Simulation summary

Hf₂ZrCrC₄ (space group C2/m, No. 12) by r2SCAN -> magnetic moment 0.24 μB per atom
BaPbRu₂O₆ (space group Imm2, No. 44) by LDA -> density 8.882 g/cm^3, average nearest-neighbour interatomic distance 2.083 Å, lattice parameter along the a axis 5.551 Å, lattice parameter b 7.758 Å, c-axis length 5.579 Å, mean distance between the lead site and the 12 closest atoms 2.773 Å
cubic calcium manganate, at 5 gigapascals by PBEsol -> mean atomic volume 9.9 Å^3/atom
Sc2InAlGaN5 (space group Cm), +1.5% biaxial strain in the (001) plane by SevenNet-0 (machine-learned potential) -> mean atomic volume 11.2 Å^3/atom
L12 NbIr₃ by r2SCAN -> mean density of states in a window of roughly ±0.2 eV centred on EF 0.341 states/eV per atom, average Fermi velocity 6.650 10⁵ m/s
NaMgLaMoO₆ (space group F4̄3m, No. 216) by PET-OMat-S+D3(BJ) (machine-learned potential) -> K0 145 GPa
WTiO₄ (space group C2/m, No. 12) by PBE -> mean atomic volume 11.9 Å^3/atom
Ga₄Al₂P₅As (space group Cm, No. 8), +2% (001) biaxial strain, out-of-plane dimension fixed by RPBE -> direction-averaged hole mass mh (harmonic mean) 0.245 m₀, energy difference ΔE with respect to the unstrained lattice 8.885 meV atom⁻¹, average in-plane stress (tensile positive) 3.145 GPa
CeCdCuO4 (space group I4mm), +1% uniaxial strain along [110] by r2SCAN -> mean density of states in a window of roughly ±0.2 eV centred on EF 0.122 states/eV per atom, energy difference ΔE with respect to the unstrained lattice 0.990 meV atom⁻¹, longitudinal stress in uniaxial tension (+) or compression (−) 2.785 GPa
Au₂CuSn₃ (space group P3̄m1, No. 164), +2% [11̄00] uniaxial strain, lateral dimensions fixed by PBEsol -> mean density of states in a window of roughly ±0.4 eV centred on EF 0.352 states/eV per atom, energy difference ΔE with respect to the unstrained lattice 2.852 meV atom⁻¹, longitudinal stress in uniaxial tension (+) or compression (−) 2.407 GPa
chromium sesquisulfide (space group R3̄, No. 148) by PBEsol+U -> maximum local spin moment 3.011 μ_B; vs experiment: ordered moment = 1.72 μB (β, for Cr, 4.2 K, Cr I site)
HfTa2Mo2C5 (space group C2/m), +4.5% shear strain between [100] and [010] by WC -> mean density of states in a window of roughly ±0.2 eV centred on EF 0.308 states/eV per atom
Al₅N₄As (space group I4̄, No. 82) by PBE -> mean atomic volume 12.5 Å^3/atom
YCuNi₄ (space group Cmmm, No. 65) by PBE -> mean density of states in a window of roughly ±0.2 eV centred on EF 0.922 states/eV per atom
ferrous sulfide, atomically thin sheet, in the FeSe lattice by HSE06 (remark: doubtful) -> calculated band gap 0.00 eV
InGa₂Al₂P₅ (space group Imm2, No. 44) by PBE -> calculated smallest valence-to-conduction band gap at the same k-point 1.424 eV
CdHgSeTe (space group P3m1, No. 156) by Stillinger-Weber (force field) -> minimum optical phonon frequency ω_min at the Γ point (imaginary modes negative) 32.92 1/cm
SiC (space group P-6m2) by r2SCAN -> K0 204 GPa; vs experiment: SiC (phase not stated): bulk modulus = 224 GPa
Rh2O3(III)-type indium(III) oxide, biaxially strained by -1.5% in the (001) plane by PBE -> energy difference ΔE with respect to the unstrained lattice 4.324 meV atom⁻¹, average in-plane stress (tensile positive) -3.360 GPa
zinc blende indium(III) arsenide by GFN1-xTB (tight binding) -> mean atomic volume 28.2 Å^3/atom; vs experiment: volume = 27.79 Å³/atom (diffraction)
In3GaAs2Bi2 (space group P-4m2), on the lattice of In3GaAs2Sb2 by MACE-MPA-0+D3(BJ) (machine-learned potential) -> minimum optical phonon frequency ω_min at the Γ point (imaginary modes negative) 27.97 1/cm
Ca₂CdZnS₄ (space group P4/mmm, No. 123) by PBEsol (remark: doubtful) -> mean density of states in a window of roughly ±0.2 eV centred on EF 0.059 states/eV per atom
lanthanum scandate (space group P3m1, No. 156) by PBE -> direction-averaged hole mass mh (harmonic mean) 1.903 m₀
MgZn2O3 (space group P3m1) by PBEsol -> mean atomic volume 11.9 Å^3/atom
MgTaNbO6 (space group P-421m), -1.6% uniaxial strain along [001] by MACE-MPA-0 (machine-learned potential) -> mean atomic volume 11.8 Å^3/atom
Nb2Mo4IrPt (space group Pm), -0.8% uniaxial strain along [010] by LDA -> mean density of states in a window of roughly ±0.2 eV centred on EF 1.116 states/eV per atom, energy difference ΔE with respect to the unstrained lattice 1.366 meV atom⁻¹, longitudinal stress in uniaxial tension (+) or compression (−) -3.572 GPa
Ge₂ZrTiO₆ (space group Pmm2, No. 25) by LDA -> electron effective mass 0.44 m₀
CoNiSi₂ (space group Pmc2₁, No. 26), biaxially strained by -1.5% in the (010) plane by PBE -> lattice parameter along the a axis 3.081 Å, lattice parameter b 5.907 Å, c-axis length 5.167 Å, density 6.138 g/cm^3, average nearest-neighbour interatomic distance 2.268 Å, shortest Si nearest-neighbour distance 2.250 Å
In2GaAl2P5 (space group Cm), -1% biaxial strain in the (001) plane by PBE -> lattice parameter along the a axis 13.18 Å, lattice parameter b 3.974 Å, c-axis length 9.864 Å, density 3.726 g/cm^3, average nearest-neighbour interatomic distance 2.412 Å, shortest Al nearest-neighbour distance 2.366 Å
spinel FeCr2S4 (space group Fd-3m) by PBE (remark: not the ground state) -> lattice parameter along the a axis 9.992 Å, density 3.837 g/cm^3, average nearest-neighbour interatomic distance 2.341 Å, shortest S nearest-neighbour distance 2.311 Å, maximum first-shell S–neighbour separation r_max 2.416 Å; vs experiment: a = 9.966 Å (daubreeite, spinel type, 298 K, X-ray diffraction), density = 3.83 g/cm³ (spinel, experimental density)
Pt₂CuPb (space group Fm3̄m, No. 225) by PET-MAD-S 1.6 (machine-learned potential) -> mean atomic volume 16.5 Å^3/atom
Ge₇Si (space group P3m1, No. 156) by LDA (remark: doubtful: it includes the strain energy of another functional's geometry) -> formation energy from the elements 0.02 eV atom⁻¹